First-principles data

We ran PBEsol on In<sub>2</sub>Al<sub>3</sub>NP<sub>4</sub> in Cm, no. 8 (+1% (010) biaxial strain) and found that its lattice parameter a is 13.03 angstrom, its lattice parameter b is 3.764 angstrom, its c-axis length is 9.550 angstrom, its crystal density is 3.704 g/cc, its average distance from each atom to its closest neighbor is 2.270 angstrom and its shortest bond length from N to its first coordination sphere is 2.060 angstrom.
When CuZr in Cm, no. 8 (+1% (001) biaxial strain) is calculated with r²SCAN, the lattice parameter a is 6.636 angstrom, the lattice parameter b is 8.314 angstrom, the c-axis length is 5.202 angstrom, the crystal density is 7.336 g/cc, the average distance from each atom to its closest neighbor is 2.638 angstrom and the shortest bond length from Zr to its first coordination sphere is 2.646 angstrom. Measurements on unstrained CuZr (amorphous) find a density of 7.3 g/cm³ (melt-spun metallic glass ribbon).
We ran PBE+U on MnCu<sub>2</sub>V<sub>2</sub>O<sub>8</sub> in P-1, no. 2 and found that its lattice parameter a is 5.342 angstrom, its lattice parameter b is 6.251 angstrom and its c-axis length is 6.480 angstrom.
We ran PBEsol on ordered Ta<sub>0.25</sub>Nb<sub>0.75</sub>Co<sub>3</sub> in Pmm2, no. 25 (-3.6% [010] uniaxial strain) and found that its lattice parameter a is 4.133 angstrom, its lattice parameter b is 4.923 angstrom, its c-axis length is 8.962 angstrom, its crystal density is 10.63 g/cc, its average distance from each atom to its closest neighbor is 2.406 angstrom and its shortest bond length from Ta to its first coordination sphere is 2.465 angstrom.
When YTaCu<sub>2</sub>Si<sub>4</sub> in P4mm, no. 99 is calculated with PBEsol, the lattice parameter a is 3.632 angstrom, the c-axis length is 9.370 angstrom, the crystal density is 6.842 g/cc and the average distance from each atom to its closest neighbor is 2.511 angstrom.
We ran PBEsol on Zn<sub>2</sub>Mn<sub>3</sub>O<sub>8</sub> in C2/m, no. 12 and found that its lattice parameter a is 9.692 angstrom, its lattice parameter b is 5.659 angstrom, its c-axis length is 4.893 angstrom, its crystal density is 5.354 g/cc, its average distance from each atom to its closest neighbor is 1.884 angstrom and its conventional unit cell angle β is 101.8 degrees. In experiments on Zn2Mn3O8 (ordered spinel), the density is 5.06 g/cm³ (X-ray density).
We ran PBE on PbSnSTe in Pmmn (+2.4% uniaxial strain along [001]) and found that its lattice parameter a is 4.308 angstrom, its lattice parameter b is 6.244 angstrom, its c-axis length is 8.983 angstrom, its crystal density is 6.673 g/cc, its average distance from each atom to its closest neighbor is 2.995 angstrom and its shortest bond length from S to its first coordination sphere is 2.860 angstrom.
When MgZnSnGeO6 in R3 (at 2 GPa) is calculated with PBEsol, the lattice parameter a is 5.137 angstrom, the c-axis length is 13.81 angstrom, the crystal density is 5.951 g/cc, the average distance from each atom to its closest neighbor is 1.948 angstrom, the shortest bond length from Mg to its first coordination sphere is 2.053 angstrom and the maximum distance from Mg to its first-shell neighbors is 2.138 angstrom.
When β-PtI<sub>2</sub> is calculated with rev-vdW-DF2, the lattice parameter a is 6.694 angstrom, the lattice parameter b is 8.559 angstrom, the c-axis length is 6.883 angstrom, the crystal density is 7.780 g/cc, the average distance from each atom to its closest neighbor is 2.625 angstrom and the conventional unit cell angle β is 103.6 degrees. Experiment gives PtI2 (P21/c) a density of 7.65 g/cm³.
We ran PBEsol on NdOBr in Cmme, no. 67 (-0.75% [100] uniaxial strain) and found that its lattice parameter a is 5.605 angstrom, its lattice parameter b is 5.590 angstrom, its c-axis length is 7.570 angstrom, its crystal density is 6.725 g/cc, its average distance from each atom to its closest neighbor is 2.596 angstrom and its shortest bond length from O to its first coordination sphere is 2.307 angstrom.
We ran PBE on AgAl in P-6m2, no. 187 and found that its lattice parameter a is 2.961 angstrom, its c-axis length is 4.453 angstrom, its crystal density is 6.621 g/cc and its average distance from each atom to its closest neighbor is 2.807 angstrom.
We ran PBEsol on ZrMn<sub>6</sub>Sn<sub>6</sub> in P6/mmm, no. 191 and found that its lattice parameter a is 5.321 angstrom, its c-axis length is 8.826 angstrom, its crystal density is 8.693 g/cc and its average distance from each atom to its closest neighbor is 2.702 angstrom. As measured, ZrMn6Sn6 (P6/mmm) has a = 5.462, c = 8.992 Å (300 K, neutron powder diffraction).
We ran PBE on CoPtCu in P3m1, no. 156 (+3% (0001) biaxial strain) and found that its lattice parameter a is 2.756 angstrom, its c-axis length is 6.242 angstrom, its crystal density is 12.85 g/cc, its average distance from each atom to its closest neighbor is 2.562 angstrom, its shortest bond length from Co to its first coordination sphere is 2.530 angstrom and its maximum distance from Co to its first-shell neighbors is 2.756 angstrom.
We ran r²SCAN on CsO<sub>3</sub>Cl in Pnma, no. 62 (+2.4% (001) biaxial strain) and found that its lattice parameter a is 14.38 angstrom, its lattice parameter b is 6.159 angstrom, its c-axis length is 5.071 angstrom, its crystal density is 3.201 g/cc, its average distance from each atom to its closest neighbor is 1.820 angstrom and its shortest bond length from Cs to its first coordination sphere is 3.144 angstrom. In the lab, unstrained CsO3Cl (R3m) shows a density of 3.57 g/cm³.
When Ti in Fm-3m, no. 225 is calculated with PBEsol, the lattice parameter a is 4.051 angstrom, the crystal density is 4.781 g/cc and the average distance from each atom to its closest neighbor is 2.865 angstrom. In experiments on Ti (fcc, Fm-3m), a = 4.116 Å (film, nanostructure, nanocrystalline, ECR plasma sputtered on NaCl, X-ray and electron diffraction). In experiments on Ti (phase not stated), the density is 4.51 g/cm³ (one of several solid forms).
When Mo<sub>4</sub>IrPt<sub>3</sub> in Pmm2, no. 25 is calculated with LDA, the lattice parameter a is 2.707 angstrom, the lattice parameter b is 4.406 angstrom, the c-axis length is 9.695 angstrom, the crystal density is 16.67 g/cc, the average distance from each atom to its closest neighbor is 2.705 angstrom and the shortest bond length from Mo to its first coordination sphere is 2.701 angstrom.
We ran PBE on Ag<sub>3</sub>AsSe<sub>3</sub> in R3c, no. 161 (-2% (0001) biaxial strain) and found that its lattice parameter a is 11.19 angstrom, its c-axis length is 9.693 angstrom, its crystal density is 6.021 g/cc, its average distance from each atom to its closest neighbor is 2.498 angstrom, its shortest bond length from Ag to its first coordination sphere is 2.555 angstrom and its maximum distance from Ag to its first-shell neighbors is 2.864 angstrom. In the lab, unstrained Ag3AsSe3 (R3c) shows a = 11.299, c = 8.759 Å (diffraction).
When PbSiGe<sub>2</sub> in R3m, no. 160 (+0.8% [0001] uniaxial strain) is calculated with PBE, the lattice parameter a is 4.220 angstrom, the c-axis length is 21.29 angstrom, the crystal density is 5.775 g/cc, the average distance from each atom to its closest neighbor is 2.522 angstrom, the shortest bond length from Ge to its first coordination sphere is 2.425 angstrom and the maximum distance from Ge to its first-shell neighbors is 2.794 angstrom.
We ran r²SCAN on SrCaRu<sub>2</sub>O<sub>6</sub> in I-42m, no. 121 (-2.4% (001) biaxial strain) and found that its lattice parameter a is 5.323 angstrom, its c-axis length is 8.115 angstrom, its crystal density is 6.151 g/cc, its average distance from each atom to its closest neighbor is 2.066 angstrom, its shortest bond length from O to its first coordination sphere is 1.947 angstrom and its maximum distance from O to its first-shell neighbors is 2.029 angstrom.
When NiAs-type TiSb in P6<sub>3</sub>/mmc, no. 194 (+1% [0001] uniaxial strain) is calculated with PBEsol, the lattice parameter a is 3.963 angstrom, the c-axis length is 6.272 angstrom, the crystal density is 6.604 g/cc, the average distance from each atom to its closest neighbor is 2.774 angstrom, the shortest bond length from Sb to its first coordination sphere is 2.774 angstrom and the maximum distance from Sb to its first-shell neighbors is 2.774 angstrom. In the lab, unstrained TiSb (NiAs type, P63/mmc) shows a = 4.07 Å (X-ray diffraction).
We ran PBEsol on ordered NaBr<sub>0.75</sub>Cl<sub>0.25</sub> in Pm-3m, no. 221 (at 1.5 gigapascals) and found that its lattice parameter a is 5.748 angstrom, its crystal density is 3.209 g/cc, its average distance from each atom to its closest neighbor is 2.874 angstrom, its shortest bond length from Na to its first coordination sphere is 2.874 angstrom, its maximum distance from Na to its first-shell neighbors is 2.874 angstrom and its volumetric strain is -5.686 %.
When CdSnSb<sub>2</sub> in P3m1, no. 156 is calculated with PBEsol, the lattice parameter a is 4.598 angstrom, the c-axis length is 7.469 angstrom, the crystal density is 5.764 g/cc, the average distance from each atom to its closest neighbor is 2.780 angstrom, the shortest bond length from Cd to its first coordination sphere is 2.723 angstrom and the maximum distance from Cd to its first-shell neighbors is 2.887 angstrom.
We ran rev-vdW-DF2 on ScGe<sub>2</sub>SbSe<sub>5</sub> in P3m1, no. 156 (-1.5% (0001) biaxial strain) and found that its lattice parameter a is 3.901 angstrom, its c-axis length is 16.16 angstrom, its crystal density is 5.509 g/cc, its average distance from each atom to its closest neighbor is 2.728 angstrom, its shortest bond length from Sb to its first coordination sphere is 2.759 angstrom and its maximum distance from Sb to its first-shell neighbors is 3.057 angstrom.
When Hf2Ti2VSi3 in Pm (+0.75% biaxial strain in the (010) plane) is calculated with PBE, the lattice parameter a is 5.249 angstrom, the lattice parameter b is 3.675 angstrom, the c-axis length is 6.914 angstrom, the crystal density is 7.324 g/cc, the average distance from each atom to its closest neighbor is 2.551 angstrom and the shortest bond length from Hf to its first coordination sphere is 2.683 angstrom.
When AlB<sub>2</sub>N<sub>3</sub> in P6<sub>3</sub>/mmc, no. 194 is calculated with rev-vdW-DF2, the lattice parameter a is 2.768 angstrom, the c-axis length is 20.41 angstrom, the crystal density is 2.222 g/cc and the average distance from each atom to its closest neighbor is 1.598 angstrom.
When ScBiO<sub>3</sub> in Cc, no. 9 is calculated with PBEsol, the lattice parameter a is 9.834 angstrom, the lattice parameter b is 5.783 angstrom, the c-axis length is 10.02 angstrom, the crystal density is 7.423 g/cc, the average distance from each atom to its closest neighbor is 2.106 angstrom and the conventional unit cell angle β is 108.5 degrees.
When Al in Fm-3m, no. 225 is calculated with r²SCAN, the lattice parameter a is 3.989 angstrom, the crystal density is 2.823 g/cc, the average distance from each atom to its closest neighbor is 2.821 angstrom, the shortest bond length from Al to its first coordination sphere is 2.821 angstrom and the maximum distance from Al to its first-shell neighbors is 2.821 angstrom. In the lab, it shows a = 4.041 Å (fcc, 293 K) and a density of 2.699 g/cm³ (nominal density).
We ran PBE on Ta2O5 in Cmmm (+1.5% biaxial strain in the (001) plane) and found that its lattice parameter a is 3.929 angstrom, its lattice parameter b is 13.35 angstrom, its c-axis length is 3.885 angstrom, its crystal density is 7.205 g/cc, its average distance from each atom to its closest neighbor is 1.968 angstrom and its shortest bond length from O to its first coordination sphere is 1.940 angstrom. As measured, unstrained Ta2O5 (α, orthorhombic (low)) has a density of 8.3 g/cm³.
We ran PBE+D3(BJ) on TaNBr in P-3m1, no. 164 (+4.5% (0001) biaxial strain) and found that its lattice parameter a is 3.352 angstrom, its c-axis length is 22.62 angstrom, its crystal density is 8.295 g/cc, its average distance from each atom to its closest neighbor is 2.361 angstrom, its shortest bond length from Br to its first coordination sphere is 2.685 angstrom and its maximum distance from Br to its first-shell neighbors is 3.352 angstrom.
We ran PBE on hollandite-type KIr<sub>4</sub>O<sub>8</sub> in I4/m, no. 87 (-3% (001) biaxial strain) and found that its lattice parameter a is 9.779 angstrom, its c-axis length is 3.250 angstrom, its crystal density is 10.00 g/cc, its average distance from each atom to its closest neighbor is 2.053 angstrom, its shortest bond length from Ir to its first coordination sphere is 1.948 angstrom and its maximum distance from Ir to its first-shell neighbors is 2.080 angstrom. In the lab, unstrained KIr4O8 (I4/m) shows a = 10.049, c = 3.15 Å (110 K, diffraction).
When Si<sub>8</sub>CGe<sub>7</sub> in Amm2, no. 38 (-1% [100] uniaxial strain) is calculated with r²SCAN, the lattice parameter a is 3.783 angstrom, the lattice parameter b is 15.25 angstrom, the c-axis length is 10.82 angstrom, the crystal density is 3.964 g/cc, the average distance from each atom to its closest neighbor is 2.267 angstrom and the shortest bond length from Si to its first coordination sphere is 1.946 angstrom.
When a two-dimensional (2D) nanosheet of VWS2Se2 (+2% in-plane uniaxial strain perpendicular to the shortest lattice vector) is calculated with PBEsol, the lattice parameter a is 3.199 angstrom, the lattice parameter b is 5.694 angstrom, the average distance from each atom to its closest neighbor is 2.398 angstrom, the thickness t measured between outermost atomic centres is 3.121 angstrom, the shortest bond length from W to its first coordination sphere is 2.385 angstrom and the maximum distance from W to its first-shell neighbors is 2.527 angstrom.